| Compound | Symmetry | Case | Functional | Remark | Result | measured |
|---|---|---|---|---|---|---|
| C22H18Cl2N2Pd | P-1 | pressure: 2 GPa | r²SCAN+D3(BJ) | - | volume 9.0 Å³ per atom | C22H18Cl2N2Pd (P-1) at ambient pressure: volume 10.53 Å³/atom (200 K, diffraction) |
| SrGeS3 | Pm-3m | - | vdW-DF2 | - | lowest optical phonon at the zone centre (negative if imaginary) -122.7 cm⁻¹ | - |
| FeIrNi6 intermetallic | P4/mmm | - | PBEsol | - | lowest optical phonon at the zone centre (negative if imaginary) 127.3 cm⁻¹ | - |
| Ti3Co4Ag intermetallic | R-3m | fixed Ti3Co4Cu cell | PBEsol | - | elastic constant C33 358.6 GPa; elastic constant C44 49.48 GPa; Poisson's ratio (Hill average) 0.394; longitudinal speed of sound in a polycrystal 6.163 km/s; transverse speed of sound in a polycrystal 2.575 km/s; elastic Debye temperature 379.0 K | - |
| TaWIr3Co3 intermetallic | Amm2 | - | r2SCAN | - | density of states within about 0.2 eV of the Fermi level 0.352 states/eV per atom; spin polarisation near the Fermi level -11.43 %; largest spin moment on one atom 1.300 μB | - |
| manganese gallium germanide (Mn5Ga2Ge) | I-4m2 | (001) plane strained biaxially by +2%, remaining dimensions unchanged | HSE12s | not the ground state; doubtful: the cells may be in different spin or electronic states, so their differences needn't come from the stated change | density of states within about 0.4 eV of the Fermi level 0.407 states/eV per atom; largest spin moment on one atom 4.199 μB | - |
| MgTi4N5 | Immm | - | r²SCAN+SOC | doubtful: it includes the strain energy of another functional's geometry | energy of formation -1.81 eV per atom | - |
| InAl2B2BiSb4 | Imm2 | - | vdW-DF-C09 | - | density of states within about 0.2 eV of the Fermi level 0.084 states/eV per atom | - |
| SO2 | Aea2 | ε_[100] = -0.8%, uniaxial | B1WC | - | theoretical smallest direct gap 4.998 eV; median energy of the optical transitions 11.17 eV | - |
| LiSb3O4Br2 | Amm2 | -2% (100) biaxial strain | r2SCAN | - | theoretical band gap 1.98 eV | - |
| Li6UO6 | R-3m | - | r²SCAN+D4 | - | mean electronic relative permittivity 3.044; long-wavelength refractive index (mean over directions) 1.745; birefringence (extraordinary less ordinary index) -0.066 | - |
| Cd6S5Te | R3 | +1% uniaxial strain along [1-100] | GLLB-SC | - | mean electron mass 0.15 electron masses | - |
| A15 V3Ge | Pm-3n | - | r2SCAN | - | density of states within about 0.2 eV of the Fermi level 1.413 states/eV per atom | - |
| Zn4SSe2Te | P-4m2 | - | r2SCAN | - | hole mass (harmonic mean over directions) 0.306 m_e | - |
| Ti2HfMoC4 | C2/m | -0.75% biaxial strain in the (001) plane | CHGNet 0.3.0 (machine-learned potential) | - | energy relative to the unstrained cell 1.317 meV/atom; mean in-plane stress, positive in tension -2.606 GPa | - |
| WSSe | P-6m2 | +0.5% (0001) biaxial strain | r²SCAN+D3(BJ) | - | hole mass (harmonic mean over directions) 0.692 m_e; energy relative to the unstrained cell 0.779 meV/atom; mean in-plane stress, positive in tension 1.361 GPa | - |
| NbPtGa intermetallic | P-62m | - | PET-OMAD-S (machine-learned potential) | - | shear modulus (Hill average) 55.78 GPa; Young's modulus (Hill average) 152.4 GPa; elastic constant C11 283.1 GPa; elastic constant C12 167.5 GPa; elastic constant C13 171.7 GPa; elastic constant C33 184.7 GPa | - |
| TbAuCu4 intermetallic | F-43m | fixed UAuCu4 cell | HSE06 | - | density of states within about 0.2 eV of the Fermi level 0.709 states/eV per atom; spin polarisation near the Fermi level -62.70 % | - |
| hafnium vanadium tin sulfide (HfVSn2S8) | P3m1 | +1% (0001) biaxial strain | HSE06+D3(BJ) | - | largest spin moment on one atom 1.216 μB | - |
| chromium iron telluride (CrFe3Te4) | P-43m | - | PBEsol+DMFT | - | largest lasting moment of a d shell in the paramagnet 2.154 μB; largest instantaneous moment of a d shell 2.590 μB | - |
| Ca4TeSF4 | Cmmm | ε_[010] = +2.4%, uniaxial | AM05 | - | onset of strong absorption (10 per μm) 3.071 eV; reflectance at 589 nm 16.95 %; refractive index at 589 nm 2.400; extinction coefficient at 589 nm 0.000; refractive index at 193 nm 1.516; extinction coefficient at 193 nm 1.622 | - |
| LaY2O4I | P4/mmm | - | MACE-MPA-0 (machine-learned potential) | - | elastic constant C11 165.9 GPa; elastic constant C12 51.43 GPa; elastic constant C13 19.45 GPa; elastic constant C33 73.19 GPa; elastic constant C44 -10.84 GPa | - |
| Ta2NiAs | P21/m | - | PBEsol+DMFT | - | largest lasting moment of a d shell in the paramagnet 0.050 μB; largest instantaneous moment of a d shell 1.029 μB; mass enhancement of the quasiparticles 1.093 | - |
| lanthanum zinc germanide (LaZnGe) | P63/mmc | - | SevenNet-l3i5 (machine-learned potential) | - | lowest optical phonon at the zone centre (negative if imaginary) 23.34 cm⁻¹ | - |